{"compound": "Ni3CdZn2Al12 (1 1 4) surface", "space_group": "I41/amd, #141", "system": "non-spin-polarized", "method": "r2SCAN", "surface energy [J/m2]": 1.30}
{"compound": "Fe8Co7Ni", "space_group": "P4/mmm", "method": "r2SCAN", "largest atomic moment [μB]": 3.10, "magnetisation [T]": 2.39, "size of the spin polarisation at Fermi level [%]": 52, "lead of parallel spins over the best other order [meV per magnetic atom]": 9}
{"compound": "AgCu2TaTe4", "space_group": "P-42m, #111", "system": "temperature: 600, bands: hse06, carriers: electrons, doping: 19", "method": "strained cells' levels (r2SCAN, without spin-orbit coupling)", "electrons' deformation potential [eV]": 1.8}
{"compound": "PdPt2Te3", "space_group": "P63/mmc", "system": "(10-11) surface", "method": "r2SCAN+rVV10", "surface energy [J/m2]": 0.67}
{"compound": "MgFe2PtO6", "space_group": "R3, #146", "method": "r2SCAN+U", "net magnetic moment [μB/atom]": 0.00}
{"compound": "LaCdScO4", "space_group": "Pnma, #62", "method": "r2SCAN with independent particles and HSE06's gap", "Abbe number": 34.2}
{"compound": "TaMo", "space_group": "Imma, #74", "method": "r2SCAN", "spin polarisation of the current, negative for the minority spin [%]": 0.00, "lowest plasma frequency of any direction [eV]": 5.62, "highest plasma frequency of any direction [eV]": 7.06, "resistivity times mean free path [10⁻¹⁶ Ω m²]": 8.8, "resistivity times mean free path, along the best axis [10⁻¹⁶ Ω m²]": 7.6, "resistivity times mean free path, along the worst axis [10⁻¹⁶ Ω m²]": 11.1}
{"compound": "Ca3V2O8", "space_group": "P21/c, #14", "method": "PBEsol", "bulk modulus [GPa]": 48, "measured": "Ca3V2O8 (trigonal whitlockite-related, R3c): bulk modulus 69 GPa (296 K, high-pressure synchrotron powder XRD)"}
{"compound": "Al6(C3H8N6)F20·2H2O", "space_group": "Fmm2, #42", "method": "r2SCAN+rVV10", "formation energy [eV/atom]": -2.27}
{"compound": "MgCo2S4 (1 0 0) surface", "space_group": "Fd-3m, #227", "system": "non-spin-polarized", "method": "r2SCAN", "surface energy [J/m2]": 0.88}
{"compound": "Y2GaAl5", "space_group": "Amm2, #38", "method": "r2SCAN", "formation energy [eV/atom]": -0.49}
{"compound": "Sr2Th2As3P (12-32) surface", "space_group": "R-3m, #166", "method": "r2SCAN+rVV10", "surface energy [J/m2]": 1.15}
{"compound": "ErTaRu2", "space_group": "Fm-3m", "system": "(111) surface", "method": "r2SCAN", "surface energy [J/m2]": 2.41}
{"compound": "PrNdTe2", "space_group": "R3m, #160", "method": "r2SCAN+rVV10", "formation energy [eV/atom]": -1.69}
{"compound": "LiY3O3N", "space_group": "Pm-3m, #221", "method": "r2SCAN", "shear modulus [GPa]": 105, "Young's modulus [GPa]": 258}
{"compound": "RbPrSe4", "space_group": "I4/mcm, #140", "method": "HSE06", "remark": "4f levels left out", "calculated least direct gap [eV]": 2.11}
{"compound": "Fe4RuSi5 (11-20) surface", "space_group": "R-3m, #166", "system": "non-spin-polarized", "method": "PBEsol", "work function [eV]": 5.03}
{"compound": "Ba2SbO4 (1 1 2) surface", "space_group": "I4/mmm, #139", "method": "PBEsol", "surface energy [J/m2]": 0.38}
{"compound": "CuAuGaAlTe4", "space_group": "I-4, #82", "method": "r2SCAN+rVV10", "bulk modulus [GPa]": 58}
{"compound": "CaLuHf2N4", "space_group": "P2/m, #10", "method": "r2SCAN", "shear modulus [GPa]": 164, "Young's modulus [GPa]": 391}
{"compound": "Cu2AsO4", "space_group": "P-1, #2", "method": "r2SCAN+U", "shear modulus [GPa]": 33, "Young's modulus [GPa]": 86}
{"compound": "RbMn4O8", "space_group": "C2/m, #12", "method": "HSE06", "calculated band gap [eV]": 0.00}
{"compound": "gamma-In2Se3 (0001) surface", "space_group": "P61, #169", "method": "r2SCAN+rVV10", "remark": "perhaps lowered by a distortion", "surface energy [J/m2]": 0.37}
{"compound": "Cu3InTe2I2", "space_group": "P-4m2, #115", "system": "gap: HSE06, wavelength: 248, period: 100, width: 27, height: 150", "method": "Meep, on r2SCAN with the gap of HSE06", "wire-grid extinction ratio at 248 nm [dB]": 50.0, "wire-grid transmittance at 248 nm [%]": 50}